DFT results

[DFT (PBEsol)] trigonal Rh3Co7 (space group P3m1, no. 156): DOS within ~0.2 eV of E_F = 1.066 states/eV per atom, degree of spin polarisation around E_F = -21.44 %, maximum local spin moment = 1.745 μB
[optB88-vdW] SnGeTe2 (space group Pmn21), -0.8% biaxial strain in the (010) plane: calculated band gap = 0.19 eV
[DFT (r2SCAN)] cubic BaSrHf2O6 (space group Fm-3m, no. 225) (remark: doubtful): hole conductivity effective mass (directional harmonic mean) = 1.247 m₀
[DFT (r2SCAN)] trigonal HfCrCN (space group P3m1, no. 156): cell volume per atom = 10.2 Å³ per atom
[PET-MAD-S 1.6+D3(BJ) (machine-learned potential)] InGaSe2 (space group P3m1), +3% uniaxial strain along [11-20], other dimensions held: elastic strain energy = 5.516 meV per atom, σ (uniaxial, tension positive) = 2.172 GPa
[DFT (PBE)] tetragonal perovskite BaTiO3, under uniaxial strain of +1.6% in the [001] direction: average transverse strain = -0.332 %
[DFT (PBE)] TiB (space group Pnma): DOS within ~0.2 eV of E_F = 0.493 states/eV per atom
[r2SCAN+rVV10] PtTe2 (space group P-3m1): DOS within ~0.2 eV of E_F = 0.392 states/eV per atom, average Fermi velocity = 5.586 10⁵ m/s, G_VRH = 34.21 GPa, polycrystalline Young's modulus (Hill) = 85.28 GPa, elastic stiffness c11 = 163.9 GPa, elastic stiffness c12 = 53.02 GPa
[DFT (LDA)] monoclinic AuIn3Sn4 (space group C2/m, no. 12): calculated band gap = 0.00 eV
[SevenNet-l3i5+D3(BJ) (machine-learned potential)] trigonal Cd3HgSe2Te2 (space group P3m1, no. 156): elastic stiffness c44 = 9.46 GPa, Poisson's ratio (Hill) = 0.389, polycrystalline P-wave velocity = 2.979 km s⁻¹, polycrystalline transverse sound velocity = 1.272 km s⁻¹, Debye temperature from elastic wave velocities = 135.0 K
[DFT (PBEsol)] B11 ZrAg, -1.5% (100) biaxial strain, out-of-plane dimension fixed: DOS within ~0.2 eV of E_F = 0.548 states/eV per atom, average Fermi velocity = 5.041 10⁵ m/s, elastic strain energy = 7.490 meV per atom, mean biaxial stress (tension positive) = -4.286 GPa
[r2SCAN+rVV10] orthorhombic WCrO6 (space group Amm2, no. 38): hole conductivity effective mass (directional harmonic mean) = 1.477 m₀
[r2SCAN+rVV10] tetragonal SrMnF4 (space group I4/mcm, no. 140): maximum local spin moment = 4.175 μB
[DFT (r2SCAN)] monoclinic In3GaP2As2 (space group Cm, no. 8), under uniaxial strain of +0.5% in the [010] direction: calculated band gap = 0.65 eV
[r2SCAN+D3(BJ)] hexagonal AlBNAs (space group P-6m2, no. 187), lattice fixed to that of AlBNP: calculated lowest direct bandgap = 0.752 eV
[DFT (PBEsol)] rhombohedral ordered AlP0.5Sb0.5 (space group R3m, no. 160), under biaxial strain of -0.8% in the (0001) plane: cell volume per atom = 24.3 Å³ per atom
[PBEsol+D3] Zn2PBr, freestanding sheet (remark: doubtful): valence band maximum below the vacuum level = 4.39 eV
[HSE06@PBE] cubic BaZrO3 (space group Pm-3m): calculated band gap = 5.06 eV [observed: band gap = 5.0 eV (perovskite, powder, optical spectroscopy)]
[DFT (LDA)] orthorhombic BaSrHfSnO6 (space group Pmmm, no. 47), under uniaxial strain of +1.6% in the [010] direction, other dimensions fixed (remark: doubtful): hole conductivity effective mass (directional harmonic mean) = 1.155 m₀
[PBEsol+D3(BJ)] Bi (space group C2/m): DOS within ~0.4 eV of E_F = 0.543 states/eV per atom
[DFT (LDA)] tetragonal KMnP (space group P4/nmm, no. 129), under biaxial strain of +1.5% in the (001) plane (remark: not the ground state): magnetic moment per atom = 0.53 μ_B/atom
[DFT (r2SCAN)] LaYTi2O6 (space group P-3m1) (remark: doubtful): DOS within ~0.2 eV of E_F = 0.395 states/eV per atom, degree of spin polarisation around E_F = 38.52 %
[DFT (r2SCAN)] trigonal Y3Sc2InN6 (space group P3m1, no. 156): calculated lowest direct bandgap = 1.414 eV
[DFT (r2SCAN)] orthorhombic IrRh2NiAl4 (space group Pmm2, no. 25): DOS within ~0.2 eV of E_F = 0.386 states/eV per atom
[DFT (r2SCAN)] Pb2AsNbO6 (space group Pmm2): cell volume per atom = 14.9 Å³ per atom
[DFT (LDA)] monoclinic InCu7O4 (space group C2/m, no. 12) (remark: doubtful: it includes the strain energy of another functional's geometry): E_form = -0.52 eV per atom
[DFT (r2SCAN)] rhombohedral FeAlO3 (space group R32, no. 155) (remark: not the ground state): maximum local spin moment = 3.895 μB
[DFT (PBEsol)] 1T-TiTe2 (space group P-3m1): cell volume per atom = 25.4 Å³ per atom [observed: volume = 26.76 Å³/atom (diffraction)]
[DFT (PBEsol)] monoclinic HfTaNb2N4 (space group P2/m, no. 10): E_form = -1.57 eV per atom
[hybrid DFT (HSE06)] cubic RbBr (space group Fm-3m, no. 225), lattice fixed to that of RbCl: calculated band gap = 5.81 eV [observed: unstrained RbBr (rocksalt, Fm-3m): band gap = 7.4 eV]
[DFT (LDA)] orthorhombic ordered Sn0.5Ge0.5S (space group Pmn21, no. 31), P = 8 GPa: cell volume per atom = 18.6 Å³ per atom
[PET-MAD-S 1.6 (machine-learned potential)] PbHgSe2, sheet, -0.75% biaxial strain in its plane: frequency of the lowest Γ-point optical mode (negative values denote imaginary frequencies) = 11.93 cm-1